First-principles data

Crystal	Symmetry	System	Functional	Remark	Result	observed
La6As2SbBi3	C2/m	-	r²SCAN	-	density of states within about 0.4 eV of the Fermi energy 0.137 states/eV per atom	-
trigonal ZrTiVN₃	P3m1, trigonal	(11-20) in-plane biaxial strain of -4.5%	r²SCAN	-	cell volume per atom 10 Å3/atom	-
monoclinic Y₄SnAsS₂	P2/m, monoclinic	keeping the Y₄SnSbS₂ lattice	HSE03	-	density of states within about 0.2 eV of the Fermi energy 0.279 states/eV per atom	-
hexagonal ScLiO₂	P6₃/mmc, hexagonal	-	DFT-LDA	-	directional harmonic mean hole mass ⟨1/mh*⟩⁻¹ 1.107 mₑ	-
orthorhombic tridymite (silicon dioxide)	C222₁, orthorhombic	(010) in-plane biaxial strain of +1.6%	TM	-	cell volume per atom 15 Å3/atom	unstrained SiO2 (C2221): volume 15.08 Å³/atom (diffraction)
dry ice (carbon dioxide)	-	-	HSE	doubtful: it includes the strain energy of another functional's geometry	ΔE relative to Cmce -7.50 meV per atom	-
TaCoSi	Pnma	-	WC	-	density of states within about 0.4 eV of the Fermi energy 0.462 states/eV per atom	-
orthorhombic SnGeCSi₅	P222, orthorhombic	-3% strain applied along the [001] axis	r²SCAN	-	density of states within about 0.2 eV of the Fermi energy 0.096 states/eV per atom; E_strain 6.722 meV per atom; uniaxial tensile stress (negative in compression) -3.646 GPa	-
tetragonal Ba₂ZrS₂Te₂	I4/mmm, tetragonal	-	SevenNet-0 (machine-learned potential)	-	heat of formation -1.8 eV/atom	-
cubic FeIr₃	Pm-3m, cubic	+1.6% strain applied along the [001] axis	DFT-LDA	-	net magnetization 0.0 μB per atom	-
rhombohedral HgMg₃S₄	R3m, rhombohedral	-	AM05	-	theoretical direct gap Eg,dir 1.484 eV	-
tetragonal Pd₈Tl	I4/mmm, tetragonal	-	GFN1-xTB (tight binding)	-	Voigt–Reuss–Hill shear modulus 21.53 GPa; Young's modulus (Voigt–Reuss–Hill average) 60.99 GPa; elastic stiffness constant C11 157.4 GPa; elastic stiffness constant C12 95.27 GPa; elastic stiffness constant C13 112.5 GPa; elastic stiffness constant C33 138.4 GPa	-
PbSrCrSnO6	F-43m	on the lattice of BaSrCrSnO6	GAM	doubtful: the average over energy may be far from the value at the Fermi level itself, and can even change the other way	density of states within about 0.2 eV of the Fermi energy 0.463 states/eV per atom	-
Al2GaPAs2	Imm2	-	GFN1-xTB (tight binding)	-	cell volume per atom 22 Å3/atom	-
monoclinic NbZrW₂C₄	P2/m, monoclinic	-	HSE	-	theoretical energy band gap 0.0 eV	-
rhombohedral Y₄SeTe₂	R-3m, rhombohedral	-	r²SCAN	-	ρ 5.624 g/cm^3; ⟨dNN⟩ 3.003 Å; cell length a 4.099 Å; unit-cell parameter c 42.00 Å; mean distance d_avg of the 6 nearest atoms from the Te site 3.099 Å	-
monoclinic C₆F₄I₂	P2₁/c, monoclinic	-	r2SCAN+D3(BJ)-ATM	-	theoretical direct gap Eg,dir 3.246 eV	-
trigonal In₄B₂P₃As₃	P3m1, trigonal	-	SCAN	-	heat of formation 0.0 eV/atom	-
Mg4Ag4Bi3Sb	I4mm	-	WC	-	theoretical energy band gap 0.0 eV	-
monoclinic C₈H₁₈N₂S₄	C2/m, monoclinic	-	r2SCAN+D3(BJ)	-	heat of formation -0.2 eV/atom	-
orthorhombic sodium monouranate	Cmmm, orthorhombic	-	GAM	-	cell volume per atom 17 Å3/atom	Na2UO4 (Pccn): volume 14.49 Å³/atom (diffraction)
SnFeH	Pmma	-	HISS	-	theoretical energy band gap 0.0 eV	-
orthorhombic Ca₂RuCoSn₄	Amm2, orthorhombic	(001) in-plane biaxial strain of +0.5%	HSE	-	theoretical energy band gap 0.0 eV	-
AuCu3-type UIr₃	-	-	DFT-LDA	-	density of states within about 0.2 eV of the Fermi energy 0.923 states/eV per atom; average vF 2.702 10⁵ m/s; Voigt–Reuss–Hill shear modulus 139.9 GPa; Young's modulus (Voigt–Reuss–Hill average) 365.3 GPa; elastic stiffness constant C11 483.4 GPa; elastic stiffness constant C12 228.9 GPa	-
triclinic C₂₆H₁₂Se₈	P-1, triclinic	-	r2SCAN+D3(BJ)	doubtful	directional harmonic mean hole mass ⟨1/mh*⟩⁻¹ 2.818 mₑ	-
SiBr4	I-43m	-	HSE06+D3	doubtful: two programs disagree under rev-vdW-DF2	cell volume per atom 43 Å3/atom	SiBr4 (P21/c): volume 33.91 Å³/atom (147 K, diffraction)
tetragonal HfPtO₄	I4₁md, tetragonal	-	HSE06+D3	-	theoretical direct gap Eg,dir 2.866 eV	-
monoclinic MnGeSe₄	C2/m, monoclinic	-	r²SCAN	-	density of states within about 0.2 eV of the Fermi energy 0.217 states/eV per atom; spin polarization near EF 18.20 %; maximum local spin moment 3.261 Bohr magnetons	-
tetragonal Sc₄HfTaCo₆	I4/mmm, tetragonal	-	AM05	-	density of states within about 0.4 eV of the Fermi energy 0.789 states/eV per atom; spin polarization near EF 6.03 %; maximum local spin moment 0.588 Bohr magnetons	-
tetragonal PtNi₄	I4/mmm, tetragonal	ferromagnetic order	r²SCAN	-	density of states within about 0.4 eV of the Fermi energy 1.189 states/eV per atom; spin polarization near EF -71.27 %; maximum local spin moment 0.824 Bohr magnetons	-
rhombohedral V₂Mo₃	R-3m, rhombohedral	-	HSE03	-	theoretical energy band gap 0.0 eV	-
monoclinic Hg₂Zn₆SeSTe₆	Cm, monoclinic	-	Stillinger-Weber (force field)	-	K0 54 GPa	-